First-principles data

| compound | symmetry | system | method | remark | volume [Å³ per atom] | expt. |
|---|---|---|---|---|---|---|
| wurtzite MgTe | P63mc | - | r2SCAN | - | 33.7 | volume = 32.42 Å³/atom (diffraction) |
| ordered Ga0.5Al1.5O3 | R3 | under biaxial strain of -1.5% in the (0001) plane | LDA | - | 8.4 | - |
| Fe5NiO8 | R-3m | - | PET-OMat-S (machine-learned potential) | not the ground state | 11.0 | - |
| La3ScO6 | R-3 | under biaxial strain of -0.5% in the (11-20) plane | PBE | - | 16.6 | - |
| zinc-blende Si0.5Ge0.5 | - | - | rev-vdW-DF2 | - | 22.0 | - |
| Sn3Hf3N8 | Imm2 | - | PBEsol | - | 13.2 | - |
| ordered MgSe0.5Te0.5 | R3m | - | r2SCAN | - | 29.8 | - |
| h-BN | P63/mmc | -1% biaxial strain in the (0001) plane | rev-vdW-DF2 | - | 8.7 | unstrained BN (P63/mmc): volume = 9.04 Å³/atom (diffraction) |
| wurtzite carborundum | - | uniaxial strain ∥ [1-100]: -1% | GFN1-xTB (tight binding) | - | 11.2 | unstrained SiC (P63mc): volume = 10.34 Å³/atom (diffraction) |
| Si4GeCSn2 | Cm | -0.75% biaxial strain in the (001) plane | MACE-MPA-0 (machine-learned potential) | - | 21.0 | - |
| PtNiSi2 | Pm | - | r2SCAN | - | 13.5 | - |
| ordered Ge0.5Si0.5O2 | Cmmm | - | PBEsol | - | 8.6 | - |
| SiGe5P8 | Pm | - | revTPSS | - | 22.8 | - |
| AuVO2 | R-3m | - | PW91 | doubtful: it relaxed to a cell whose proportions differ from the given one's by over 8% | 13.7 | - |
| Sn4C3Ge | P3m1 | under biaxial strain of +1.5% in the (11-20) plane | PBEsol | - | 18.8 | - |
| TiSeS | P-3m1 | uniaxial strain ∥ [11-20]: +1.6% | PBE+D3(BJ) | - | 19.3 | - |
| AlBSb2 | R3m | under biaxial strain of +1.5% in the (0001) plane | PBEsol | - | 24.0 | - |
| In2BAlN4 | I-4 | under biaxial strain of +2% in the (001) plane | PET-MAD-S 1.6 (machine-learned potential) | - | 11.3 | - |
| NiAl5 | C2/m | uniaxial strain ∥ [100]: -1.5% | PBE | - | 14.9 | - |
| GaSc2BN4 | P3m1 | - | PET-OMAD-S (machine-learned potential) | - | 11.5 | - |
| Hf2Ge3O10 | C2/m | - | MACE-MPA-0 (machine-learned potential) | - | 11.1 | - |
| LaNi3 | R-3m | - | PET-OMat-S (machine-learned potential) | - | 15.2 | volume = 15.56 Å³/atom (diffraction) |
| GaAl2As3 | P3m1 | - | PET-OMAD-S+D3(BJ) (machine-learned potential) | - | 22.2 | - |
| D022 tantalum trialuminide | - | under 8 GPa pressure | EAM (force field) | - | 15.7 | TaAl3 (I4/mmm) at ambient pressure: volume = 15.75 Å³/atom (293 K, diffraction) |
| LiSbHf2O6 | I-42m | - | PBEsol | - | 12.6 | - |
| CoAl4 | I4/m | uniaxial strain ∥ [001]: +1.6% | PBEsol | - | 14.0 | - |
| NiTeSe | P3m1 | uniaxial strain ∥ [0001]: -1% | PBEsol | - | 19.2 | - |
| CuInTe2 (copper indium ditelluride) | R-3m | - | PBEsol | - | 24.0 | CuInTe2 (I-42d): volume = 29.33 Å³/atom (diffraction) |
| L12 Mg3In | Pm-3m | - | PBE | - | 22.8 | - |
| PbGeSSe | Pmn21 | - | PET-OMAD-S (machine-learned potential) | - | 24.1 | - |
| MgGa2SiO6 | P-6m2 | - | MACE-MPA-0+D3(BJ) (machine-learned potential) | - | 10.3 | - |
| Pb2HfTiO6 | Fm-3m | under biaxial strain of +1.5% in the (001) plane | PBEsol | - | 13.2 | - |